DFT results

Rb3SeO4H (space group P-43m)
functional: r2SCAN
remark: without LO-TO splitting
highest zone-center phonon: 850 cm⁻¹

A15 W, -2.4% biaxial strain in the (110) plane
functional: MACE-MPA-0 (machine-learned potential)
lowest optical phonon at the zone centre (negative if imaginary): 86.83 cm⁻¹

FeNi3Al4 (space group P4/mmm)
functional: EAM (force field)
lowest optical phonon at the zone centre (negative if imaginary): 93.92 cm⁻¹

Hf2TaN2 (space group R-3m)
functional: optB86b-vdW
formation energy: -1.31 eV per atom

ordered Mg0.25Zn0.75O (space group Pmm2)
functional: r2SCAN
density: 5.005 g/cm³
mean distance to the nearest neighbour: 1.967 Å
lattice constant a: 3.228 Å
lattice constant b: 6.441 Å
lattice constant c: 4.539 Å
mean distance from the O site to its 4 nearest neighbours: 1.972 Å

SrPtGa (space group P-6m2)
functional: r2SCAN+SOC
calculated band gap: 0.00 eV

TaCrC (space group P3m1), +1.5% biaxial strain in the (11-20) plane
functional: r2SCAN
lattice constant a: 3.028 Å
lattice constant c: 4.603 Å
density: 11.26 g/cm³
mean distance to the nearest neighbour: 2.045 Å
shortest distance from Cr to its first shell of neighbours: 1.983 Å
longest distance from Cr to its first shell of neighbours: 2.013 Å

YAl2 (space group P6/mmm)
functional: MACE-MPA-0 (machine-learned potential)
formation energy: -0.51 eV per atom
experiment: YAl2 (Fd-3m): formation enthalpy = -160 kJ/mol (give or take 0.026, at 298 K, by high-temperature Calvet calorimetry)

SnReS4 (space group R3m)
functional: optB88-vdW
density of states within about 0.2 eV of the Fermi level: 0.410 states/eV per atom

Ga2Ge2O7 (space group C2/m)
functional: r2SCAN
formation energy: -1.86 eV per atom

SrSnSeO6 (space group P312)
functional: HSE06
calculated smallest direct gap: 4.314 eV

AlAg2 (space group I4/mmm)
functional: HSE06
remark: without LO-TO splitting
highest zone-center phonon: 205 cm⁻¹